PdCuInBi (space group P3m1)
functional: PET-MAD-S 1.6 (machine-learned potential)
formation energy from the elements: -0.17 eV per atom

Fe4Co (space group I4/m)
functional: SevenNet-l3i5 (machine-learned potential)
average volume per atom: 11.7 Å³/atom

SnSb2Te4, sheet, two layers, parallel, Te over Sb
functional: r2SCAN
valence band maximum below the vacuum level: 4.73 eV

Au (space group Fm-3m)
functional: PBE
density ρ: 18.21 g cm⁻³
mean nearest-neighbour distance: 2.939 Å
a-axis length: 4.157 Å
average nearest-neighbor distance around Au (CN = 12): 2.939 Å
lab value: density = 19.3 g/cm³ (pure), a = 4.08 Å (fcc)

KLaSb (space group Imm2)
functional: PBEsol
formation energy from the elements: -0.49 eV per atom

CoRh (space group P4/nmm), m/n superlattice, m = 4, n = 4
functional: PBE
calculated energy gap: 0.00 eV

Cd2SeSO8 (space group Amm2), m/n superlattice, m = 1, n = 1
functional: PBE
average volume per atom: 14.5 Å³/atom

L10 PtFe (space group P4/mmm)
functional: MS2
calculated energy gap: 0.00 eV